Computed values

rutile NiF2 by r²SCAN+U => ΔHf -2.3 eV atom⁻¹ [measured: formation enthalpy = -657 kJ/mol (tetragonal, 298 K)]
SbTeI (space group C2/m, no. 12) by LAK => ΔHf -0.2 eV atom⁻¹ [measured: formation enthalpy = -0.193 eV per atom (at 298 K, by electromotive force measurements)]